DFT results

We ran PBEsol on YSc2GaN4 (space group Pm) and found that its E_f is -1.40 eV per atom.
We ran TM on SrCa2Cu (space group P4mm) (remark: doubtful: it includes the strain energy of another functional's geometry) and found that its E_f is 0.09 eV per atom.
We ran LDA on BaSrZrNbO6 (space group F-43m) (remark: doubtful: it includes the strain energy of another functional's geometry) and found that its E_f is -3.43 eV per atom.
When Ti2Au (space group I4/mcm) is calculated with HSE06 (remark: doubtful: it includes the strain energy of another functional's geometry), the E_f is -0.08 eV per atom.
When HfPd (space group Cmcm) is calculated with HSE06, the E_f is -0.79 eV per atom. Measurements on HfPd (Cmcm) find a formation enthalpy of -134.8 kJ/mol (high-temperature mixing calorimetry at 1400 K).
We ran PET-OMat-S (machine-learned potential) on CsMgAgTe2 (space group I-4m2) and found that its E_f is -0.81 eV per atom.
We ran LDA on TaRh (space group P4/mmm) and found that its E_f is -0.48 eV per atom.
When CsGaTe2 (space group C2/c) is calculated with PET-OMAD-S (machine-learned potential), the E_f is -0.70 eV per atom.
We ran AM05 on NbMoAs2 (space group Imm2) and found that its E_f is -0.51 eV per atom.
We ran LDA on ZnCd3STe3 (space group P3m1) and found that its E_f is -0.37 eV per atom.
We ran r2SCAN on Sc2Au2CdCu (space group I4/mmm) and found that its E_f is -0.57 eV per atom.
We ran RPA@r²SCAN on NbIrSn (space group F-43m) and found that its E_f is -0.61 eV per atom.
When Pt3GeSi2 (space group C222) is calculated with LDA (remark: doubtful: it includes the strain energy of another functional's geometry), the E_f is -0.37 eV per atom.
When CaRuO3 (space group Cmcm) is calculated with TPSS (remark: doubtful: it includes the strain energy of another functional's geometry), the E_f is -1.83 eV per atom.
We ran MS2 on AgGaTe2 (space group P-4m2) (remark: doubtful: it includes the strain energy of another functional's geometry) and found that its E_f is -0.21 eV per atom. When AgGaTe2 (I-42d) is measured, the formation enthalpy is -140.2 kJ/mol.
We ran LDA on Ca6Se5 (space group C2/m) (remark: doubtful: it includes the strain energy of another functional's geometry) and found that its E_f is -1.85 eV per atom.
When TaRuN2 (space group Pmma) is calculated with PBEsol (remark: doubtful), the E_f is -0.44 eV per atom.
When Mg2CaI6 (space group C2/m) is calculated with PET-OMat-S+D3(BJ) (machine-learned potential), the E_f is -1.56 eV per atom.
When Au2InZn3 (space group P-4m2) is calculated with optB88-vdW, the E_f is -0.16 eV per atom.
When indium vanadate (space group Cmcm) is calculated with PBEsol, the E_f is -2.12 eV per atom.
We ran TM on CuIn3Sb2S2 (space group P-4m2) and found that its E_f is -0.17 eV per atom.
When MgSnP2 (space group I-42d) is calculated with r2SCAN, the E_f is -0.41 eV per atom.
We ran LAK on Cu2CdGeS2Se2 (space group Fmm2) (remark: doubtful: it includes the strain energy of another functional's geometry) and found that its E_f is -0.52 eV per atom.
When SiGe (space group P-6m2) is calculated with WC, the E_f is 0.02 eV per atom.
We ran PBEsol on SrZnGa2O5 (space group C2) and found that its E_f is -1.95 eV per atom.
We ran LDA on Al7PSb6 (space group I-4m2) and found that its E_f is -0.17 eV per atom.
We ran PBEsol on Ta2RuNiSn2 (space group I-42d) and found that its E_f is -0.26 eV per atom.
We ran PBEsol on Si3CO8 (space group C2) and found that its E_f is -2.32 eV per atom.
We ran SOGGA11 on Ga2AlB2P5 (space group Cm) and found that its E_f is -0.33 eV per atom.
When Ga3P2As (space group Imm2) is calculated with PET-OMAD-S (machine-learned potential), the E_f is -0.37 eV per atom.
We ran PET-OMat-S (machine-learned potential) on Cd2MgBeS2Se2 (space group Pm) and found that its E_f is -0.82 eV per atom.
We ran r2SCAN on rock salt indium phosphide (space group Fm-3m) and found that its E_f is -0.10 eV per atom. Experiment gives InP (F-43m) a formation enthalpy of -88.7 kJ/mol, or -0.46 eV/atom (298 K).